Computed values

| formula | space group | case | theory | remark | result | experiment |
|---|---|---|---|---|---|---|
| AgF<sub>8</sub>InZr | No. 2 | - | derived from HSE06, and from the study of self-trapping (r2SCAN, with the carrier's self-interaction removed), with any spin-orbit correction | - | calculated band gap (including any spin-orbit correction) minus the self-trapped hole level depth 1.73 eV | - |
| CaMgCl4 | I41/a | - | r2SCAN+rVV10 | - | E<sub>f</sub> -2.47 eV/atom | - |
| Rh<sub>5</sub>Si<sub>3</sub> | No. 55 | - | r²SCAN | - | D<sub>calc</sub> 9.41 g/cc; signed distance to the hull of all other phases (positive above) 42 meV per atom; crystal binding energy relative to isolated atoms 5.93 eV/atom; D(E<sub>F</sub>) 0.51 per eV per atom | density 9.562 g/cm³ (X-ray) |
| Rb3CoSe3 | Cmce | (101) surface | r2SCAN+rVV10 | - | specific surface energy 0.32 J/m² | - |
| Y4GaS3 | I4/mmm | - | r2SCAN+rVV10 | - | mean atomic volume 22.1 Å^3/atom | - |
| AlCuMn<sub>2</sub>O<sub>6</sub> | No. 12 | - | r2SCAN+U | the magnetic order is undecided | maximum local magnetic moment 2.70 μ_B; saturation magnetization 0.59 T; min(E<sub>non</sub>-FM) − E<sub>FM</sub> 1 meV per magnetic atom | - |
| AcPt<sub>3</sub> | No. 221 | - | r²SCAN | - | total magnetic moment per atom 0.00 μB per atom | - |
| ThSiN | R-3m | - | r²SCAN | - | E<sub>f</sub> -1.31 eV/atom | - |
| N<sub>6</sub>ScSn<sub>2</sub>Zr<sub>6</sub> | No. 166 | - | r²SCAN | - | E<sub>f</sub> -1.63 eV/atom | - |
| AgF<sub>8</sub>Ta | No. 65 | - | r2SCAN+rVV10 | - | modulus of rigidity 18 GPa; E 48 GPa | - |
| BCo<sub>8</sub>P<sub>3</sub>Pt<sub>16</sub> | No. 123 | - | r²SCAN | - | mean atomic volume 14.1 Å^3/atom | - |
| Al<sub>5</sub>LiSb<sub>4</sub>Te<sub>2</sub>(001) surface | No. 8 | - | r2SCAN+rVV10 | may be polar | specific surface energy 0.68 J/m² | - |
| BiLi<sub>7</sub>Mg(20-23) surface | No. 156 | - | r2SCAN+rVV10 | - | specific surface energy 0.67 J/m² | - |
| BiInHf2Ti4O16 | P2/c | (010) surface | band alignment in G0W0 (on r2SCAN's bands) | - | quasiparticle ionisation energy (IE) from G_0W_0 8.89 eV; EA (G0W0, most stable surface) 5.73 eV | - |
| I<sub>7</sub>NbSc<sub>6</sub>Te<sub>7</sub> | No. 150 | - | r2SCAN+D4 | - | total magnetic moment per atom 0.00 μB per atom | - |
| B8SbAs7 | F-43m | - | r²SCAN | - | mean atomic volume 14.2 Å^3/atom | - |
| N<sub>2</sub>O<sub>3</sub>Zr<sub>3</sub> | No. 8 | - | r²SCAN | - | modulus of rigidity 75 GPa; E 198 GPa | - |
| Ba<sub>5</sub>O<sub>15</sub>W<sub>4</sub> | No. 194 | - | r²SCAN | - | E<sub>f</sub> -2.76 eV/atom | - |
| B<sub>4</sub>Cs<sub>5</sub>Ir<sub>12</sub>Si<sub>8</sub>Th<sub>4</sub> | No. 65 | - | r2SCAN+rVV10 | - | calculated band gap 0.00 eV | - |
| Cs<sub>3</sub>I<sub>9</sub>Y<sub>2</sub> | No. 15 | - | r2SCAN+U ΔSCF, scaled to measurement | - | predicted lowest Ce³⁺ 4f → 5d excitation energy 3.01 eV | - |
| HfO<sub>4</sub>Ti | No. 5 | - | r²SCAN | - | E<sub>f</sub> -3.53 eV/atom | HfO4Ti (orthorhombic alpha-PbO2 type, disordered, Pbcn): formation enthalpy -2034 kJ/mol (powder, 298 K, oxide-melt solution calorimetry with tabulated oxide enthalpies) |
| Cl<sub>36</sub>GdLiPb<sub>4</sub>Th<sub>6</sub> | No. 143 | - | r2SCAN+rVV10 | - | E<sub>f</sub> -2.22 eV/atom | - |
| As<sub>3</sub>CuO<sub>12</sub>Zr<sub>2</sub> | No. 167 | - | HSE06 | - | calculated band gap 3.42 eV | - |
| AlGe<sub>7</sub>Ni<sub>8</sub>O<sub>48</sub>Te<sub>8</sub> | No. 149 | - | r2SCAN+U | - | E<sub>f</sub> -1.46 eV/atom | - |
| NiRh2Bi6 | Pnnm | (102) surface, no spin | r²SCAN | - | specific surface energy 0.77 J/m² | - |
| GeMoO<sub>5</sub> | No. 13 | - | r2SCAN+U+rVV10 | - | D<sub>calc</sub> 4.86 g/cc; signed distance to the hull of all other phases (positive above) 93 meV per atom | - |
| Lu4Sc4GaAl7O24 | I41/a | - | HSE06 | - | E<sub>f</sub> -3.36 eV/atom | - |
| NiPtSi2 | P21/m | - | r²SCAN | - | elongation of the equilibrium crystal shape 1.15; Wulff shape flatness 1.08; proportion of the equilibrium particle surface occupied by the dominant facet type 16 %; area-weighted mean surface energy from the Wulff construction 1.55 J/m²; formation energy ΔE<sub>f</sub> for a 5 nm crystallite -0.424 eV/atom; sphericity of the Wulff shape 0.95 | - |
| BO<sub>3</sub>Sc | No. 15 | - | r²SCAN | - | modulus of rigidity 67 GPa; E 174 GPa | - |
| Al<sub>2</sub>O<sub>3</sub>(001) surface | No. 15 | - | r²SCAN | may be polar | specific surface energy 1.62 J/m² | Al2O3 (phase not stated): mean surface energy 0.905 J/m² (face) |
| MgHfZr2N4 | I4/mmm | - | r²SCAN | - | total magnetic moment per atom 0.00 μB per atom | - |
| CuLiS<sub>3</sub>Si | No. 4 | - | r2SCAN+rVV10 | - | D<sub>calc</sub> 2.97 g/cc; signed distance to the hull of all other phases (positive above) 8 meV per atom; crystal binding energy relative to isolated atoms 4.17 eV/atom | - |